Compound & Symmetry & System & Theory & Remark & V/N [A^3/atom] & experiment \\
\hline
TiCoNi & I4mm & at 7.5 GPa & EAM (force field) & - & 12 & - \\
C10H14MgN4O8 & P-1 & at 1 GPa & rVV10 & - & 9 & C10H14MgN4O8 (P-1) at ambient pressure: volume = 9.69 Å³/atom (293 K, diffraction) \\
Nb3Ga4 & Immm, No. 71 & - & DFT-r2SCAN & - & 16 & - \\
double perovskite Ba2ScTaO6 & Fm-3m, No. 225 & - & DFT-HSE06 & - & 14 & - \\
BaIrIn2 & Cmcm & -1% biaxial strain in the (001) plane & DFT-PBEsol & - & 25 & unstrained BaIrIn2 (Cmcm): volume = 25.71 Å³/atom (diffraction) \\
CsPbSb & P63mc & - & PBEsol+D3(BJ) & - & 39 & - \\
Zr2RuNiBi2 & I-42d & - & SevenNet-0 (machine-learned potential) & - & 22 & - \\
Pd5Ag & C2/m, No. 12 & - & PET-OMat-S (machine-learned potential) & - & 16 & - \\
Sc4Mn2Fe2Si3Ge & Pm & +1.5% biaxial strain in the (010) plane & MACE-MPA-0 (machine-learned potential) & doubtful: it relaxed to a cell whose proportions differ from the given one's by over 8% & 16 & - \\
NbCo2 & P63/mmc & -0.5% uniaxial strain along [0001] & DFT-PBEsol & - & 12 & unstrained NbCo2 (Fd-3m): volume = 12.95 Å³/atom (diffraction) \\
ZrNi2P2 & I4/mmm, No. 139 & - & DFT-PBEsol & - & 13 & - \\
AuRh7 & Fm-3m, No. 225 & - & mBEEF & - & 14 & - \\